{"formula": "InP", "case": "(001)-plane biaxial strain: +1%", "xc": "PET-OMAD-S+D3(BJ) (machine-learned potential)", "volume [Å³ per atom]": 24.9, "observed": "unstrained InP (F-43m): volume 25.03 Å³/atom (diffraction)"}
{"formula": "In2AlAs3", "sg": "P3m1, No. 156", "xc": "PBEsol", "volume [Å³ per atom]": 26.3}
{"formula": "ScAl3N4", "sg": "P3m1, No. 156", "case": "pressure: 16 GPa", "xc": "PET-OMAD-S (machine-learned potential)", "volume [Å³ per atom]": 10.5}
{"formula": "zinc-blende SiGe", "case": "pressure: 4 GPa", "xc": "PBEsol", "volume [Å³ per atom]": 20.3}